We ran SevenNet-0 (machine-learned potential) on Sr2HfPbO6 (Amm2) and found that its heat of formation is -2.52 eV atom⁻¹. We ran SCAN on BaFe2TiO6 (R3) and found that its direction-averaged hole mass m_h (harmonic mean) is 1.747 m_0 and its maximum local spin moment is 3.958 μB. When VO2(B) (C2/m) is calculated with PET-OMat-S (machine-learned potential), the average volume per atom is 12.0 Å³/atom. When it is measured, the volume is 11.42 Å³/atom (diffraction). We ran GGA-PBEsol on hafnium(IV) silicate (P321) and found that its theoretical lowest direct band-gap energy E_dir is 4.571 eV. We ran r²SCAN on AlIn₂As₃ (I4̄m2) and found that its theoretical E_gap is 0.82 eV. We ran r²SCAN on a sheet of TlGaS2 (remark: doubtful) and found that its VBM depth below vacuum is 6.90 eV. When ordered Ge₀.₅Si₀.₅SSe (P1) (P1-ordered, unlike-pair fraction 58%) is calculated with DFT-LDA, the calculated density is 3.874 g cm⁻³, the average nearest-neighbor distance is 2.194 Å, the lattice constant a is 5.961 Å, the b lattice parameter is 6.038 Å and the lattice parameter c is 7.785 Å. When BaSrZrSnO6 (I-4) is calculated with GGA-PBE, the average volume per atom is 14.4 Å³/atom. We ran DFT-LDA on ordered Ba₀.₅Ca₀.₅HfO₃ (P4mm) and found that its direction-averaged hole mass m_h (harmonic mean) is 1.717 m_0. When barium boride (Pm3̄m) ((110) biaxial strain, ε = -1.2%) is calculated with PBE+D3(BJ), the ΔE vs. the undeformed cell is 3.655 meV per atom and the average in-plane normal stress (+ tensile, − compressive) is -4.546 GPa. We ran GGA-PBEsol on zinc-blende ZnS (F4̄3m) ((001) biaxial strain, ε = +0.8%) and found that its average volume per atom is 19.4 Å³/atom. As measured, unstrained ZnS (F-43m) has a volume of 20.51 Å³/atom (diffraction). When NbTaCN (P4/mmm) ((001) biaxial strain, ε = -2.4%) is calculated with r²SCAN, the lattice constant a is 3.061 Å, the lattice parameter c is 4.494 Å, the calculated density is 11.82 g cm⁻³, the average nearest-neighbor distance is 2.165 Å, the shortest Nb–X distance (X in the first shell) is 2.165 Å and the d_max from Nb to its first coordination shell is 2.247 Å. When NbYSe₂Te₂ (P6̄m2) is calculated with PBE+D3(BJ), the average volume per atom is 26.2 Å³/atom. We ran GGA-PBE on ordered Ta₁.₅Nb₀.₅O₅ (Pm) and found that its average volume per atom is 14.2 Å³/atom. When MgSnO₂ (Imma) is calculated with rev-vdW-DF2, the lattice constant a is 5.520 Å, the b lattice parameter is 5.575 Å, the lattice parameter c is 8.807 Å, the calculated density is 4.289 g cm⁻³, the average nearest-neighbor distance is 2.058 Å and the shortest O–X distance (X in the first shell) is 2.002 Å. We ran GGA-PBE on BiCd₂Cl (P6̄m2) and found that its calculated density is 5.813 g cm⁻³, its average nearest-neighbor distance is 2.925 Å, its lattice constant a is 5.066 Å, its lattice parameter c is 6.031 Å and its mean bond length between the Bi site and its 4 nearest neighbours is 2.948 Å. We ran r²SCAN on potassium trifluorocobaltate(II) (P4/mmm) (uniaxial strain ∥ [100]: -3%) (remark: doubtful: the cells may be in different spin or electronic states, so their differences needn't come from the stated change) and found that its maximum local spin moment is 2.672 μB. Experiment gives unstrained KCoF3 (P4/mmm) an ordered moment of 3.33 μB (powder, for Co, neutron diffraction). When WC-type niobium(III) nitride (P6̄m2) (pressure: 5 GPa) is calculated with PET-OMAD-S (machine-learned potential) (remark: without LO-TO splitting), the ω_max(Γ) is 559 cm⁻¹. We ran PBE0@PBE on Pb₂RbI₅ (I4/mcm) and found that its theoretical E_gap is 3.37 eV. We ran GGA-PBEsol on KRb₂AsF₆ (Fm3̄m) (keeping the Rb₂KInF₆ lattice) and found that its direction-averaged hole mass m_h (harmonic mean) is 1.976 m_0. We ran HSE on a sheet of MgCdCl4 and found that its theoretical lowest direct band-gap energy E_dir is 5.865 eV. We ran HSE on ordered CuIn₀.₅Al₀.₅S₂ (P3̄m1) and found that its theoretical lowest direct band-gap energy E_dir is 2.357 eV. When common salt (uniaxial strain ∥ [111]: -3%) is calculated with PET-OMat-S (machine-learned potential), the average volume per atom is 22.8 Å³/atom. In the lab, unstrained NaCl (Fm-3m) shows a volume of 22.43 Å³/atom (298 K, diffraction). When InPd₃EuMg₂ (Pmmn) is calculated with PBE+U, the maximum local spin moment is 6.740 μB. We ran GGA-PBE on lanthanum scandium oxide (P3m1) and found that its theoretical E_gap is 3.51 eV. Experimentally, LaScO3 (Pnma) has a band gap of 6.0 eV (onset of optical conductivity). We ran SCAN on ordered PbS₀.₅Se₀.₅ (P4/mmm) (pressure: 2 GPa) and found that its average volume per atom is 26.9 Å³/atom. When BiVN2F2 (Cmmm) (+4.5% shear strain between [001] and [100]) is calculated with GGA-PBE, the average nearest-neighbor distance is 1.996 Å, the shortest F–X distance (X in the first shell) is 2.112 Å and the d_max from F to its first coordination shell is 2.112 Å. We ran HSE06@PBE on SrBa₂O₃ (P3̄m1) (pressure: 3 GPa) and found that its theoretical lowest direct band-gap energy E_dir is 3.860 eV. We ran GFN1-xTB (tight binding) on ordered Ga₀.₇₅Al₀.₂₅As (Amm2) (pressure: 6 GPa) (remark: without LO-TO splitting) and found that its ω_max(Γ) is 372 cm⁻¹. We ran GGA-PBEsol on a 2D form of tungsten(IV) telluride and found that its mean in-plane stiffness (2D Young's modulus) is 97.76 N/m. When Cs2Sn2Cl3Br3 (P4mm) (+1.6% biaxial strain in the (110) plane) is calculated with PBE+D3, the theoretical E_gap is 0.93 eV. When unstrained CsSnCl1.5Br1.5 (alloy, Pm-3m) is measured, the band gap is 2.26 eV (diffuse reflectance). When ordered Ba₀.₅Sr₀.₅Hf₀.₅Ti₀.₅O₃ (Pmmm) ((100) biaxial strain, ε = -1%) is calculated with GGA-PBEsol, the conduction-band effective mass is 0.61 m_0.